Computed values

TaSe2H [Cm]; HSE06+D3; V/N: 16.9 Å³ per atom
LiAgK₂TeSe [I2₁2₁2₁]; DFT (PBEsol) (remark: doubtful); directionally averaged hole effective mass (harmonic mean): 0.417 m0
ScRhPt2 [P4/mmm], +2% uniaxial strain along [100]; r2SCAN meta-GGA; average DOS within approximately ±0.2 eV of the Fermi level: 0.816 states/eV per atom; mean magnitude of the group velocity on the Fermi surface: 4.374 10⁵ m/s; strain-induced change in total energy: 4.039 meV atom⁻¹; stress along the uniaxial loading direction (positive for tension): 4.239 GPa
W₃Nb₂C₂N₃ [P3m1]; PET-OMAD-S (machine-learned potential); K0: 334 GPa
cubic Laves phase Co₂Ti, +3.6% shear strain between [001] and [110]; r2SCAN meta-GGA; nearest-neighbor distance averaged over all atoms: 2.431 Å; minimum first-shell distance around Co: 2.296 Å; longest Co–X distance (X = first-shell neighbor): 2.355 Å
ScRuP [P-62m]; r2SCAN meta-GGA; V/N: 14.9 Å³ per atom
Zn₂MgPBr₃ [Pm]; DD-RSH-CAM; theoretical lowest direct bandgap: 3.835 eV
SrO₂ [Pna2₁]; PET-OMat-S (machine-learned potential); V/N: 15.3 Å³ per atom [measured: SrO2 (I4/mmm): volume 13.76 Å³/atom (diffraction)]
SnPtScLi [F4̄3m], +2% biaxial strain in the (001) plane; DFT (PBEsol); V/N: 17.0 Å³ per atom
Mg₈SeTe₇ [P3m1]; r2SCAN meta-GGA; directionally averaged hole effective mass (harmonic mean): 0.674 m0
Li₂KSbSe₂S₂ [Fmm2]; r2SCAN+D3(BJ); V/N: 24.9 Å³ per atom
Ga₄In₃PAs₆ [Cm]; HISS; V/N: 24.3 Å³ per atom
ScCu2In [Fm-3m], on the lattice of GdCu2In; r2SCAN meta-GGA; lowest optical phonon frequency at Γ (imaginary shown as negative): 78.19 cm-1
pyrochlore Ti₂Lu₂O₇ [Fd3̄m], +1% uniaxial strain along [001], other dimensions held; DD-RSH-CAM; theoretical band-gap energy: 5.44 eV
In2AlP2As [P3m1]; WC; theoretical lowest direct bandgap: 0.817 eV
SnCd₄Se₂Te₃ [R3m]; r2SCAN meta-GGA; ρ_calc: 6.911 g/cm3; nearest-neighbor distance averaged over all atoms: 2.951 Å; unit-cell edge length a: 4.221 Å; lattice constant c: 51.82 Å; average distance from the Cd site to its 6 nearest neighbors: 2.964 Å